{"compound": "delafossite AlAgO₂", "space_group": "R3̄m", "system": "P_O, site fraction 1/26", "method": "HSE", "remark": "doubtful", "computed widest gap in the density of states around EF [eV]": 0.822, "measured": "undoped AlAgO2 (3-layer polytype, R-3m): band gap 3.2 eV (powder, diffuse reflectance)"}
{"compound": "Al₂MgO₄ spinel", "system": "Se_O, dopant: Se, 12.5%", "method": "HSE", "computed widest gap in the density of states around EF [eV]": 3.607, "computed occupied-unoccupied gap [eV]": 3.607}
{"compound": "Y3In3TiS8", "space_group": "R-3m", "system": "neutral Ti-on-In antisite, 30-atom cell", "method": "GGA-PBEsol", "remark": "doubtful: the moment doesn't fit the electron count, so bands are partly filled on this k-mesh", "computed widest gap in the density of states around EF [eV]": 0.346, "computed occupied-unoccupied gap [eV]": 0.000}
{"compound": "MgPb2S2Se", "space_group": "P-3m1", "system": "neutral Se-on-Pb antisite, 24-atom cell", "method": "WC", "computed widest gap in the density of states around EF [eV]": 0.428, "computed occupied-unoccupied gap [eV]": 0.428}